Calculated properties

[vdW-DF-cx] K2TeBr6 in P21/c: computed max. energy gap near E_F = 2.398 eV, computed electronic gap between occupied and empty levels = 2.398 eV [experimental value: optical gap = 2.17 eV (optical)]
[HSE] ZrLaSbO₆ in P312, N(O), 16.7% N doping: computed max. energy gap near E_F = 2.617 eV, computed electronic gap between occupied and empty levels = 2.617 eV, total spin magnetic moment of the cell = 1 μB, maximum atom-resolved spin moment = 0.726 μB
[HSE] ZrSnCl₆ in R3̄, V(Zr)×, 32-atom supercell: computed max. energy gap near E_F = 1.355 eV, computed electronic gap between occupied and empty levels = 0.000 eV, maximum atom-resolved spin moment = 0.224 μB
[HSE] Al₂GaIn₄N₇ in Cm, Hg(In) (site 1 of 4), 1/8 substitution (remark: doubtful): computed max. energy gap near E_F = 0.494 eV, total spin magnetic moment of the cell = 0.000 μB, maximum atom-resolved spin moment = 0.213 μB